Calculated properties

r²SCAN gives Mo3Co3Al2 (R32) (at 4 GPa) a volume of 13 Å³ per atom.

PBEsol gives SrTa₂S₅O (Cm) (+1% axial strain in the [001] direction) a volume of 22 Å³ per atom.

WC gives Nb2AlC (R-3m) a volume of 15 Å³ per atom.

HSE12s predicts that germanium disulfide (GeS₂) (Fdd2) (-1.6% axial strain in the [010] direction) has a volume of 28 Å³ per atom. Measurements on unstrained GeS2 (Fdd2) find a volume of 24.82 Å³/atom (diffraction).

optB88-vdW predicts that Mg3PtZn3Ge2 (P-62m) has a volume of 18 Å³ per atom.

PBEsol predicts that HfV2C2N (P3m1) has a volume of 10 Å³ per atom.

HSE06 predicts that HfNb4Mo (Amm2) has a volume of 18 Å³ per atom.

HSE06 gives Ba₂LaTaO₆ (C2/m) (under an applied pressure of 2.5 GPa) a volume of 16 Å³ per atom.

HSE06 gives D022 TaPd3 (I4/mmm) (+3.6% uniaxial strain along [100]) a volume of 15 Å³ per atom. Experiment gives unstrained TaPd3 (I4/mmm) a volume of 15.01 Å³/atom (diffraction).

r²SCAN predicts that Ba₂LaRuO₆ (P1̄) (under an applied pressure of 8 GPa) (remark: not the ground state) has a volume of 15 Å³ per atom. Experiment gives Ba2LaRuO6 (P-1) at ambient pressure a volume of 15.59 Å³/atom (diffraction).

BEEF-vdW gives ordered AuBr₁.₅Cl₀.₅ (Pm) a volume of 34 Å³ per atom.

r2SCAN+SOC gives TiWInC (P-6m2) a volume of 15 Å³ per atom.